Formula	Symmetry	System	Theory	Remark	Volume [Å3/atom]	measured
monoclinic Ir2PtNiSi4	Pm, monoclinic	under uniaxial strain of +2.4% in the [100] direction	DFT (PBE)	-	14.3	-
wurtzite GaN	P6_3mc, hexagonal	-	DFT (PBE)	-	11.8	volume 11.52 Å³/atom (diffraction)
orthorhombic In5N2P3	Imm2, orthorhombic	-	DFT (PBEsol)	-	20.8	-
LaIrGe3	I4mm	-	DFT-LDA	-	19.1	-
InYAl2N4	Pmm2	-	DFT (PBE)	-	13.0	-
trigonal ordered InP0.5As0.5	P3m1, trigonal	-	PBE+D3(BJ)	-	27.3	-
simple cubic Sb	-	-	DFT (PBE)	-	29.9	volume 31.55 Å³/atom (diffraction)
orthorhombic La4Se3S2O2	Amm2, orthorhombic	external pressure of 0.5 GPa	DFT (PBE)	-	25.5	-
La2YScO6	P3m1	-	DFT (PBE)	-	14.7	-
cubic HgBr	Fm-3m, cubic	-	r2SCAN+D3(BJ)	doubtful	28.7	HgBr (I4/mmm): volume 30.00 Å³/atom (diffraction)
tetragonal LaAlO3	I4/mcm, tetragonal	under uniaxial strain of +1.5% in the [001] direction	DFT (PBE)	-	11.2	unstrained LaAlO3 (Pm-3m): volume 11.08 Å³/atom (diffraction)
beta-HCrO2	Pmn2_1, orthorhombic	-	r2SCAN meta-GGA	not the ground state	7.8	volume 7.82 Å³/atom (diffraction)
trigonal Ag2CuSn	P3m1, trigonal	external pressure of 8 GPa	DFT (PBEsol)	-	16.4	-
hexagonal SrMnO3	P6_3/mmc, hexagonal	-	r2SCAN meta-GGA	-	12.4	-
A-type Sc2O3	-	-	MACE-MPA-0 (machine-learned potential)	-	11.3	Sc2O3 (Ia-3): volume 11.92 Å³/atom (diffraction)
orthorhombic ordered Nb0.25Ta0.75Si	Pmmm, orthorhombic	external pressure of 20 GPa	r2SCAN meta-GGA	-	14.3	-